We ran hybrid DFT (HSE06) on marcasite-type iron diselenide and found that its θD is 477 K. In experiments on it, the Debye temperature is 366 K (calorimetric, near 0 K, from T^3 law).
When hexagonal Sc3In (P63/mmc) is calculated with PBE0, the θD is 356 K. Measurements on Sc3In (P63/mmc) find a Debye temperature of 343 K (from elastic constants, sound velocity).
We ran r2SCANh on rocksalt sodium bromide and found that its θD is 226 K. When it is measured, the Debye temperature is 225 K (from elastic constants at 4.2 K).
We ran B3LYP on monoclinic lanthanum oxysulfate (La2O2(SO4)) (C2/c) and found that its θD is 372 K. In experiments on La2O2(SO4) (C2/c), the Debye temperature is 360 K (powder, calorimetric, common value for Y, La and Eu compounds, +/-50 K, heat-pulse calorimetry).
We ran r2SCAN0 on V2CAs MAX phase and found that its θD is 699 K. When it is measured, the Debye temperature is 444 K (211 MAX phase, calorimetric).
When L12 Cu3Au is calculated with hybrid DFT (HSE06), the θD is 266 K. In the lab, it shows a Debye temperature of 285 K (ordered L1_2, calorimetric).
When tetragonal iron trigallide (FeGa3) (P4_2/mnm) is calculated with HSE06+D3, the θD is 464 K. In experiments on it, the Debye temperature is 382 K (single crystal, calorimetric, T^3 term of heat capacity below 3 K).
We ran PBE0 on ZnTe (F-43m) and found that its θD is 228 K. When it is measured, the Debye temperature is 223 K.